First-principles data

cubic NaLi₂Sb (Fm3̄m, no. 225); PET-MAD-S 1.6+D3(BJ) (machine-learned potential); volume 18.7 Å³/atom
cuprite Cu₂O, at p = 8 GPa; SevenNet-l3i5 (machine-learned potential); volume 12.2 Å³/atom [expt.: Cu2O (Pn-3m) at ambient pressure: volume 12.97 Å³/atom (diffraction)]
MgAgP (F-43m); PET-OMAD-S (machine-learned potential); volume 18.4 Å³/atom
tetragonal Cd₂BeSeTe₂ (I4̄m2, no. 119); PET-OMat-S (machine-learned potential); volume 29.3 Å³/atom
zinc-blende GaSb (F-43m), -2% biaxial strain in the (001) plane; DFT (PBEsol); volume 27.8 Å³/atom
defect chalcopyrite CdIn₂Se₄; PET-OMat-S (machine-learned potential); volume 30.5 Å³/atom
half-Heusler HfPdSn; PET-MAD-S 1.6+D3(BJ) (machine-learned potential); volume 20.7 Å³/atom [expt.: volume 20.83 Å³/atom (diffraction)]
VZr2N3 (P-3m1); PET-OMat-S (machine-learned potential); volume 11.1 Å³/atom
tetragonal CaCu₂Si₂ (I4/mmm, no. 139); r2SCAN meta-GGA; volume 16.0 Å³/atom [expt.: volume 16.32 Å³/atom (diffraction)]
Cu3Au-type HfRh₃, ε_biax = -3.6% in the (001) plane; DFT (PBEsol); volume 14.3 Å³/atom [expt.: unstrained HfRh3 (Pm-3m): volume 14.96 Å³/atom (diffraction)]
orthorhombic TaMo (Cmmm, no. 65); DFT (PBEsol); volume 16.4 Å³/atom
zinc-blende CdS, at p = 4 GPa; DFT (PBE); volume 24.5 Å³/atom [expt.: CdS (F-43m) at ambient pressure: volume 24.81 Å³/atom (diffraction)]
zinc-blende CuBr; DFT (PBEsol); volume 21.8 Å³/atom [expt.: volume 23.09 Å³/atom (diffraction)]
zinc-blende CuCl (F-43m); DFT (PBE); volume 20.0 Å³/atom [expt.: volume 19.90 Å³/atom (diffraction)]
delafossite InCuO₂; DFT (PBEsol); volume 13.7 Å³/atom [expt.: volume 13.60 Å³/atom (diffraction)]
cubic BeTe (F4̄3m, no. 216), at p = 0.5 GPa; PET-OMAD-S+D3(BJ) (machine-learned potential); volume 21.1 Å³/atom